DFT results

Calculations on Ta2W4Mo (R-3m) with PET-OMat-S (machine-learned potential) yield an enthalpy of formation of -0.12 eV atom⁻¹.
Calculations on tetragonal TiIr (applied [001]–[100] shear of +1.8%) with r2SCAN yield a mean distance to the closest neighbouring atom of 2.686 Å, a minimum distance from Ir to its nearest neighbors of 2.686 Å and a longest Ir–neighbour distance in the first coordination sphere of 2.920 Å.
With PBEsol, we obtain for CaMn2As2 (P4/nmm) (remark: not the ground state) a degree of spin polarisation around E_F of -25.77 % and a max. atomic spin moment m_s of 3.195 μ_B.
Calculations on Hf2FeN (R3m) with r2SCAN yield a theoretical density of 12.26 g/cm³, a mean distance to the closest neighbouring atom of 2.360 Å, an a-axis length of 3.142 Å, a unit-cell edge length c of 20.29 Å and a mean bond length between the Fe site and its 12 nearest neighbours of 2.936 Å.
With sX-LDA, we obtain for RuPd2NiSi4 (Pm) (+1% uniaxial strain along [010]) a density of states N(E) averaged over approximately E_F ± 0.2 eV of 0.155 states/eV per atom.
Calculations on Gd2AgZn (P4/mmm) with r2SCAN yield a magnetic moment per atom of 3.75 μ_B/atom.
With SOGGA, we obtain for FeMgSe (P-3m1) a density of states N(E) averaged over approximately E_F ± 0.2 eV of 0.636 states/eV per atom, a degree of spin polarisation around E_F of -59.07 % and a max. atomic spin moment m_s of 2.310 μ_B.
Calculations on Sc2SeTe2 (R3m) (biaxially strained by +2.4% in the (0001) plane) with vdW-DF2 yield a calculated lowest direct band-gap energy E_dir of 1.096 eV.
Calculations on Co4Pt4Ni (I4/mmm) with SevenNet-0 (machine-learned potential) yield a C44 of 98.95 GPa, a Poisson's ratio (Voigt–Reuss–Hill average) of 0.360, an aggregate compressional wave velocity V_P of 4.566 km s⁻¹, a polycrystalline transverse sound velocity of 2.134 km s⁻¹ and a Debye temperature Θ_D from the average sound velocity of 303.4 K.
Calculations on ordered Sn2.5Si1.5Pb (Imm2) with HSE06 (remark: doubtful: it includes the strain energy of another functional's geometry) yield an enthalpy of formation of 0.22 eV atom⁻¹.
As measured, Ba2LuRuO6 (Fm-3m) has an ordered moment of 2.06 μB (powder, for Ru, neutron diffraction). Calculations on double perovskite Ba2LuRuO6 with optPBE-vdW yield a max. atomic spin moment m_s of 1.917 μ_B.
With PET-OMAD-S (machine-learned potential), we obtain for In3AlP2Sb2 (Amm2) (uniaxially strained by +1% along [100]) a volume per atom of 28.4 A^3/atom.
With PBEsol, we obtain for FeNi4Cd3 (P4/mmm) a density of states N(E) averaged over approximately E_F ± 0.2 eV of 0.640 states/eV per atom, a degree of spin polarisation around E_F of -34.80 % and a max. atomic spin moment m_s of 2.846 μ_B.
With r2SCAN, we obtain for Pd (palladium) ((111) biaxial strain, ε_∥ = +1.5%, ε_⊥ = 0) a density of states N(E) averaged over approximately E_F ± 0.2 eV of 2.248 states/eV per atom, a ⟨v_F⟩ of 2.806 10⁵ m/s, a strain energy of 8.154 meV atom⁻¹ and a mean in-plane stress σ_∥ (positive = tensile) of 5.516 GPa.
Calculations on Si2SO3 (Cc) (P1 order with 54% unlike pairs) with r2SCAN yield a ΔE relative to the C2 ordered structure (54% unlike pairs) of -8.630 meV atom⁻¹.
Calculations on RbAlSe2O8 (P-3m1) (at a pressure of 8 GPa) with HSE06 yield a calculated lowest direct band-gap energy E_dir of 5.439 eV and an optical transition energy (median) of 13.54 eV.